DFT results

Experiment gives unstrained ZrO2 (P21/c) a volume of 11.73 Å³/atom (298 K, diffraction). At the rigid-ion Morse (force field) level, rutile-type zirconium oxide (P42/mnm) (ε_biax = -1% in the (001) plane) shows an average volume per atom of 12.6 Å³ per atom.

According to PBE+D3(BJ), MoTaTe4 (P-6m2) (under 3 GPa) has an average volume per atom of 23.4 Å³ per atom.

According to Tersoff (force field), GeSi3 (Cm) (uniaxial strain ε = -1% along [001]) has an average volume per atom of 22.6 Å³ per atom.

At the EAM (force field) level, Co3Fe (C2/m) shows an average volume per atom of 11.2 Å³ per atom.

At the r2SCAN+D3(BJ)-ATM level, Ti8C5 (R-3m) (ε_biax = +1% in the (11-20) plane) shows an average volume per atom of 12.4 Å³ per atom.

At the r2SCAN level, Ti5Nb2N7 (C2/m) shows an average volume per atom of 9.9 Å³ per atom.

When BaFBr (P4/nmm) is measured, the volume is 25.20 Å³/atom (diffraction). According to optB88-vdW, matlockite-type BaFBr (P4/nmm) has an average volume per atom of 25.7 Å³ per atom.

According to GFN1-xTB (tight binding), wurtzite SiGe (P63mc) (-1.2% biaxial strain in the (11-20) plane) has an average volume per atom of 22.8 Å³ per atom.

When SrTiO3 (Pm-3m) is measured, the volume is 11.91 Å³/atom (diffraction). According to rev-vdW-DF2, SrTiO3 (P4mm) has an average volume per atom of 12.1 Å³ per atom.

According to PET-OMAD-S (machine-learned potential), ReIrCu2As6 (R-3) (under 4 GPa) has an average volume per atom of 16.4 Å³ per atom.

At the MACE-MPA-0 (machine-learned potential) level, La2AgGa (P4/mmm) (at 6 GPa) shows an average volume per atom of 24.7 Å³ per atom.

In experiments on AgBr (Fm-3m), the volume is 24.07 Å³/atom (diffraction). At the LDA level, B1 silver(I) bromide shows an average volume per atom of 22.2 Å³ per atom.

At the vdW-DF-cx level, Ta4WN4Cl4 (P3m1) (under 6 GPa) shows an average volume per atom of 15.0 Å³ per atom.

At the SevenNet-l3i5 (machine-learned potential) level, hafnium titanate (R-3m) shows an average volume per atom of 10.2 Å³ per atom.

As measured, WO2 (P21/c) has a volume of 11.09 Å³/atom (diffraction). According to PBE+D3(BJ), tungsten dioxide (Fm-3m) has an average volume per atom of 9.9 Å³ per atom.

At the optB88-vdW level, Sb4NI (P3m1) shows an average volume per atom of 28.2 Å³ per atom.